DFT results

Calculations on Fe3Ir [P4/mmm, tetragonal] (+2.4% (001) biaxial strain) with PBEsol+SOC yield a magnetization M of 2.2 Bohr magnetons per atom.
With MGGAC, we obtain for Pb3Sn2CdS6 [C2/m, monoclinic] (remark: doubtful: the gap is so narrow that the bands may be inverted) a me* of 0.15 mₑ.
With GGA-PBEsol, we obtain for ScHf2NbO8 [I-4m2, tetragonal] a formation enthalpy of -3.1 eV/atom.
Experimentally, MnB (orthorhombic, Pnma) has a formation enthalpy of -75.3 kJ/mol (298.15 K). With r²SCAN, we obtain for MnB [I41/amd] a formation enthalpy of -0.5 eV/atom.
Calculations on MnFeSn [Pnma] with r²SCAN (remark: doubtful) yield a lowest Γ-point phonon frequency excluding acoustic modes (imaginary reported as negative) of 69.72 cm-1.
With vdW-DF-cx, we obtain for CsBrF2 [R-3m] a formation enthalpy of -2.0 eV/atom.
With PET-OMat-S+D3(BJ) (machine-learned potential), we obtain for cubic perovskite strontium lithium hydride a cell volume per atom of 10 Å³ per atom.
With BLYP, we obtain for PbGe3 [P-4m2, tetragonal] (-0.5% (110) biaxial strain) a cell volume per atom of 31 Å³ per atom.
With HSE, we obtain for B2 MnPd [Pm-3m, cubic] (+1.2% (001) biaxial strain) (remark: not the ground state; doubtful) a strain energy of -6.427 meV/atom.
With r²SCAN, we obtain for Ba2TiSnO6 [P4/mmm, tetragonal] (+5.4% [001]/[110] shear strain) a calculated band gap Eg of 2.9 eV.
With HSE, we obtain for potassium hexafluoropalladate(IV) (K2PdF6) [Fm-3m, cubic] a compression modulus of 19 GPa.
With SCAN, we obtain for C12H12S4 [P21/c, monoclinic] a hole conductivity effective mass (directional harmonic mean) of 0.868 mₑ.
With r²SCAN, we obtain for Al6GaP4As3 [R3m, rhombohedral] a crystal density of 3.208 g/cm3, a nearest-neighbor distance averaged over all atoms of 2.390 Å, an a of 3.930 Å, a cell length c of 67.36 Å and a mean distance between the aluminum site and the 4 closest atoms of 2.403 Å.
Calculations on C5H13N3O3 [P-1, triclinic] (-1% (001) biaxial strain) with PET-OMat-S+D3(BJ) (machine-learned potential) yield a strain energy of 0.299 meV/atom and an average in-plane stress (σxx + σyy)/2 (tensile > 0) of -0.511 GPa.
With GGA-PBEsol, we obtain for Hf6VSb2 [P-62m] (at 6 GPa) a calculated band gap Eg of 0.0 eV.
Calculations on Mn6Fe3Co2Ni [Cm, monoclinic] (+0.5% (001) biaxial strain) with HSEsol yield a mean density of states in a window of roughly ±0.4 eV centred on EF of 0.825 states/eV per atom.
With r²SCAN, we obtain for GaAlBSb3 [Cm, monoclinic] (remark: doubtful: the gap is so narrow that the bands may be inverted) a me* of 0.21 mₑ.
Calculations on BaZnSb2 [P4/nmm, tetragonal] (+0.8% (001) biaxial strain) with HSE yield a calculated band gap Eg of 0.0 eV.
With optB88-vdW, we obtain for C18H12As4 [P-1, triclinic] (remark: doubtful: the cells may differ in a second way, such as a distortion that only some of them made, so their differences needn't come from the stated change) a hole conductivity effective mass (directional harmonic mean) of 0.769 mₑ.
With r²SCAN, we obtain for TiNbNi2Cd2 [P-3m1, trigonal] a formation enthalpy of 0.0 eV/atom.
With r²SCAN, we obtain for NbGeC2 [P3m1, trigonal] (-2% (0001) biaxial strain) a mean density of states in a window of roughly ±0.4 eV centred on EF of 0.318 states/eV per atom, a strain energy of 13.36 meV/atom and an average in-plane stress (σxx + σyy)/2 (tensile > 0) of -8.127 GPa.
Calculations on Sr3Sc2Cr2As2O5 [I4/mmm, tetragonal] with r²SCAN yield a magnetization M of 0.0 Bohr magnetons per atom.
With SevenNet-l3i5 (machine-learned potential), we obtain for Zr8C4N [P-4m2, tetragonal] a formation enthalpy of -0.8 eV/atom.
In the lab, LaTaO4 (Cmc21) shows a = 3.948, b = 14.688, c = 5.679 Å (diffraction, on the paper's own axes). With HSE, we obtain for orthorhombic lanthanum tantalate an a of 3.941 Å, a lattice constant b of 14.80 Å, a cell length c of 5.630 Å, a crystal density of 7.765 g/cm3, a nearest-neighbor distance averaged over all atoms of 2.020 Å and a minimum first-shell coordination distance d_min of O of 1.901 Å.
Calculations on ZrRuSi [P-62m, hexagonal] with DFT-LDA (remark: doubtful: it includes the strain energy of another functional's geometry) yield a formation enthalpy of -1.0 eV/atom.
As measured, GeSe2 (P21/c) has a band gap of 2.5 eV (crystalline). Calculations on germanium diselenide (GeSe2) [Fdd2, orthorhombic] with GGA-PBEsol yield a calculated direct gap Eg,dir of 1.464 eV.
Calculations on CdOsCl6 [R-3] with SevenNet-0 (machine-learned potential) yield a lowest Γ-point phonon frequency excluding acoustic modes (imaginary reported as negative) of 52.36 cm-1.
With r2SCAN+rVV10, we obtain for PdS2Br6 [P-1] a lattice constant b of 7.225 Å, a cell length c of 8.624 Å, a crystal density of 4.240 g/cm3, a nearest-neighbor distance averaged over all atoms of 2.278 Å, a minimum first-shell coordination distance d_min of S of 2.201 Å and a maximum distance from S to its first-shell neighbors of 2.302 Å.
Calculations on KIrS2 [P-3m1] with MACE-MPA-0+D3(BJ) (machine-learned potential) yield a lowest Γ-point phonon frequency excluding acoustic modes (imaginary reported as negative) of 92.04 cm-1.
With M08-SO, we obtain for Rb2CuRhF6 [Fm-3m] a calculated band gap Eg of 6.3 eV.
Calculations on Sc2Si4O11 [P-1] (-0.8% uniaxial strain along [100]) with evGW@r2SCAN yield a calculated band gap Eg of 8.3 eV.
With WC, we obtain for Ga5N2P2As [Imm2, orthorhombic] a me* of 0.08 mₑ.